Compound; Space group; Method; Result; measured
LiPbInSe₃; #63; DFT-HSE06; calculated minimum direct energy gap 2.01 eV; -
Li8CeO6; R-3; DFT-HSE06; calculated minimum direct energy gap 4.59 eV; -
Mg2GeO4; P4122; DFT-HSE06; "calculated minimum direct energy gap 5.73 eV; theoretical density 4.28 g/cc; energy relative to competing phases 19 meV/atom"; "Mg2GeO4 (olivine, Pnma): density 4.029 g/cm³ (single crystal, 298 K); Mg2GeO4 (spinel, Fd-3m): optical gap 5.1 eV (film, spectroscopic ellipsometry)"
LiCaCl₃; #167; DFT-HSE06; calculated minimum direct energy gap 7.00 eV; -
WZ InAs; -; HSE06+D3; "calculated minimum direct energy gap 0.64 eV; theoretical density 5.76 g/cc; energy relative to competing phases 8 meV/atom"; "InAs (F-43m): density 5.672 g/cm³ (single crystal, 293 K); InAs (wurtzite, P63mc): band gap 0.44 eV (nanostructure, 300 K, polarized photocurrent spectroscopy)"
Ba₅Hf₃Sb₂O₁₅; #63; DFT-HSE06; calculated minimum direct energy gap 3.36 eV; -
CsBi₅Te₈; #12; DFT-HSE06; calculated minimum direct energy gap 1.44 eV; -
(H3O)PbI3; R3; DFT-PBE; calculated minimum direct energy gap 2.93 eV; -